Ba2Al3Sn in Pmm2, on the lattice of Ba2Ga3Sn / PBEsol / electron-phonon coupling constant λ: 0.790 / electrons' mean free path at 300 K: 2.025 nm
Ga3Al3Sb5As in P3m1 / rSCAN (remark: doubtful: it includes the strain energy of another functional's geometry) / energy of formation: -0.27 eV/atom
zinc telluride, applied [110]–[001] shear of +0.75% / PBEsol (remark: without LO-TO splitting) / top optical phonon: 183 cm-1; vs measured: unstrained ZnTe (zinc blende, F-43m): highest zone-centre phonon = 177 cm⁻¹ (single crystal, 300 K, off-resonance Raman)
BaSrPtI in P2_1/m / r2SCAN (remark: without LO-TO splitting) / top optical phonon: 134 cm-1
Ti4S5O in C2 / SevenNet-l3i5 (machine-learned potential) / volume: 16.6 Å³/atom
MoCu in Pmma, cell parameters taken from MoPt / PBEsol / density of states within about 0.2 eV of the Fermi level: 0.796 states/eV per atom / mean Fermi velocity: 3.708 10⁵ m/s / Drude plasma energy (mean over directions): 5.234 eV / resistivity times mean free path, ρλ (mean over directions): 8.766 10⁻¹⁶ Ω m²
MnRu3Ga2 in P-3m1, cell parameters taken from MnNi3Ga2 / r2SCAN / mean distance to the nearest neighbour: 2.491 Å / mean distance from the Ru site to its 14 nearest neighbours: 2.665 Å
TiTaCSi in Pmm2 / PBEsol (remark: without LO-TO splitting) / top optical phonon: 709 cm-1